Calculated properties

compound & symmetry & case & functional & remark & enthalpy of formation [eV per atom] & experiment \\
\hline
Al3P2As & Imm2, orthorhombic & - & LDA & doubtful: it includes the strain energy of another functional's geometry & -0.56 & - \\
Y2ScGaN4 & R-3m, rhombohedral & - & PBEsol & - & -1.44 & - \\
Hf2CN & R-3m & - & PBEsol & - & -1.50 & - \\
In3BSb4 & P-43m, cubic & - & PBEsol & - & 0.17 & - \\
LaMg2Ge2 & P-3m1, trigonal & - & PBEsol & - & -0.49 & - \\
AgMo & P4/nmm, tetragonal & - & LDA & - & 0.41 & - \\
rock-salt SnS & Fm-3m & - & WC & - & -0.47 & SnS (Pnma): formation enthalpy -102 kJ/mol, or -0.529 eV/atom \\
PbAl2C2 & P-3m1, trigonal & - & PBEsol & - & 0.37 & - \\
Al3N2Sb & P3m1 & - & PBEsol & - & -0.78 & - \\
ordered PbS0.5Se0.5 & P3m1, trigonal & - & rSCAN & doubtful: it includes the strain energy of another functional's geometry & -0.61 & - \\
Ga3PAs2 & I-4m2, tetragonal & - & PBEsol & - & -0.34 & - \\
LiAu5 & F-43m, cubic & - & PBEsol & - & -0.10 & - \\
wurtzite cadmium telluride & P6_3mc, hexagonal & - & PET-OMAD-S (machine-learned potential) & - & -0.38 & CdTe (zincblende, F-43m): formation enthalpy -100.5 kJ/mol (298.15 K) \\
ordered CsI0.25Br0.75 & Im-3m, cubic & - & PBEsol & - & -1.84 & - \\
HfNbC2 & P-3m1, trigonal & - & r²SCAN & - & -0.46 & - \\
β-silicon nitride & - & started as P63 & PBEsol & - & -1.26 & formation enthalpy -828 kJ/mol (powder, 298.15 K, fluorine combustion calorimetry) \\
AlScIn2N4 & I-4m2, tetragonal & - & MACE-MPA-0 (machine-learned potential) & - & -0.55 & - \\
GaInBP3 & P3m1, trigonal & - & PBEsol & - & -0.02 & - \\
NaHg2 & Fd-3m, cubic & - & PET-OMAD-S (machine-learned potential) & - & -0.21 & NaHg2 (P6/mmm): formation enthalpy -18.7 kcal/mol (298 K) \\
Ti3NbN4 & Pm-3m, cubic & - & PET-OMat-S (machine-learned potential) & - & -1.55 & - \\
Ti3Pt & Pm-3n & - & LDA & - & -0.71 & - \\
Mo3Ag & Pm-3m, cubic & - & vdW-DF2 & - & 0.45 & - \\
TiRhNiAl & P4mm, tetragonal & - & PBE & - & -0.72 & - \\
ZrHfCN & P4/mmm & - & PET-OMat-S (machine-learned potential) & - & -1.43 & - \\